First-principles data

| Compound | Symmetry | Case | Method | Remark | Result | measured |
|---|---|---|---|---|---|---|
| ordered Sr0.5Ba0.5RuO3 | Fm-3m, #225 | biaxially strained by -1.5% in the (001) plane | SevenNet-0 (machine-learned potential) | - | atomic volume 12.9 Å³/atom | - |
| alpha-GeTe | R3m, #160 | biaxially strained by -2.4% in the (0001) plane | r2SCAN meta-GGA | - | wavenumber of the lowest-lying optical phonon at the Brillouin zone centre (negative if imaginary) 124.5 cm-1 | - |
| wurtzite GaP | P63mc | +1.2% uniaxial strain along [11-20] | DFT (PBE) | - | calculated electronic band gap 1.17 eV | GaP (P63mc): band gap = 2.19 eV (nanostructure, film, 10 K, photoluminescence excitation) |
| SnP3 | R-3m | at 2 GPa | PBEsol+D3(BJ) | - | electronic density of states near the Fermi level (within about 0.2 eV) 0.222 states/eV per atom | - |
| ordered Ba0.5Ca0.5TiO3 | Fm-3m, #225 | biaxially strained by -2.4% in the (001) plane | DFT (PBEsol) | - | atomic volume 11.7 Å³/atom | - |
| ScAlN2 | R-3m | - | TPSS | - | atomic volume 10.0 Å³/atom | - |
| ordered In0.5Ga0.5P | P3m1, #156 | biaxially strained by -1.2% in the (0001) plane | GFN1-xTB (tight binding) | - | atomic volume 23.7 Å³/atom | - |
| Rb2S3 | Cmc21, #36 | biaxially strained by -1% in the (100) plane | DFT-LDA | doubtful: the differences between the cells may be largely numerical noise or rounding | average electron effective mass 0.61 m0 | - |
| LaYO3 | Pnma, #62 | - | CHGNet 0.3.0 (machine-learned potential) | - | atomic volume 15.6 Å³/atom | - |
| Li6EuAl6 | C2/m, #12 | - | PBE+U | - | atomic volume 18.1 Å³/atom | - |
| MnP-type FeAs | - | - | DFT (PBE) | - | atomic volume 13.6 Å³/atom | volume = 13.82 Å³/atom (diffraction) |
| FeCl2 | R-3m | - | rev-vdW-DF2 | - | electronic density of states near the Fermi level (within about 0.2 eV) 0.811 states/eV per atom; ⟨v_F⟩ 1.493 10⁵ m/s; spin polarization around the Fermi energy -100 %; maximum local spin moment 3.499 μ_B | ordered moment = 4.4 μB (hexagonal, for Fe, neutron diffraction) |
| CoIr2Si6 | P-3m1, #164 | +1% [1-100] uniaxial strain | DFT (PBE) | - | lattice parameter a 3.984 Å; c-axis length 9.772 Å; theoretical density 7.624 g/cc; mean nearest-neighbour (NN) spacing 2.389 Å; minimum first-shell distance around Si 2.294 Å; longest Si bond length in the first coordination shell 2.952 Å | - |
| CuBr2 | P4/mmm, #123 | - | r2SCAN+D4 | doubtful | electronic density of states near the Fermi level (within about 0.2 eV) 0.543 states/eV per atom | - |
| RuNiCuAl3 | Cmcm, #63 | - | SevenNet-0 (machine-learned potential) | doubtful: it relaxed to a cell whose proportions differ from the given one's by over 8% | wavenumber of the lowest-lying optical phonon at the Brillouin zone centre (negative if imaginary) -51.16 cm-1 | - |
| PbSi7C8 | R3m, #160 | biaxially strained by -0.5% in the (0001) plane | DFT (PBEsol) | - | total energy per atom referenced to zero strain 0.973 meV atom⁻¹; mean in-plane stress σ_∥ (positive = tensile) -2.570 GPa | - |